Calculated properties

PBEsol+U gives Ruddlesden-Popper TiSr₂O₄ [I4/mmm] (+0.5% equibiaxial strain in (110)) a calculated direct band gap of 2.660 eV.
hybrid DFT (HSE06) predicts that reidite (ZrSiO₄) (+0.8% equibiaxial strain in (001)) has a calculated direct band gap of 6.057 eV, a strain energy E_s of 1.965 meV per atom and a mean in-plane stress σ_∥ (positive = tensile) of 3.988 GPa.
mBEEF predicts that NaAcPH [P4/nmm] has a calculated direct band gap of 1.585 eV.
DD-r²SCANH predicts that MgSr₅S₆ [C2/m] has a calculated direct band gap of 4.839 eV.
RS-DDH predicts that Ga₂CaP₂O₇ [R32] has a calculated direct band gap of 6.361 eV.
DFT (PBEsol) gives MoK₂O₂S₂ [C2/c] a calculated direct band gap of 2.212 eV.
GFN1-xTB (tight binding) gives MoWS₄ [R3m] (remark: doubtful: it relaxed to a cell whose proportions differ from the given one's by over 8%) a calculated direct band gap of 1.186 eV. In experiments on MoWS4 (alloy, P63/mmc), the smallest direct gap is 1.92 eV (80 K, reflectance).
DFT (PBEsol) gives Al₃In₂P₅ [I4̄m2] (at a pressure of 2 GPa) a calculated direct band gap of 1.284 eV.